crystal & space group & system & theory & remark & result & measured \\
\hline
hcp In & P63/mmc & - & GGA-PBE & - & V/N 27.7 Å^3/atom & In (I4/mmm): volume = 26.14 Å³/atom (diffraction) \\
ordered InAs$_{0.25}$Sb$_{0.75}$ & No. 156 & - & PET-MAD-S 1.6 (machine-learned potential) & - & enthalpy of formation -0.25 eV/atom & - \\
Ni2Si & Fm-3m & on the lattice of Pd2Si & r²SCAN & - & total magnetic moment per atom 0.13 μB per atom & - \\
NbO$_{6}$Pb$_{2}$Sc & No. 123 & - & r²SCAN & - & enthalpy of formation -2.48 eV/atom & - \\
IrO$_{3}$V & No. 161 & - & GGA-PBE & not the ground state & largest atomic spin magnetic moment 1.421 Bohr magnetons & - \\
ordered CdS$_{0.6}$Se$_{0.4}$ & No. 160 & biaxial ε$_{∥}$ = +2%, (0001) plane & HSEsol & - & theoretical energy gap 1.59 eV & - \\
ordered CsAuI$_{1.5}$Cl$_{1.5}$ & No. 42 & - & PBE0@PBE & - & theoretical direct band gap 2.311 eV & - \\
rock-salt NTb & - & - & GGA-PBE & doubtful & N(E) within ~0.2 eV of E$_{F}$ 1.038 states/eV per atom; spin polarization P close to the Fermi level -93.47 % & - \\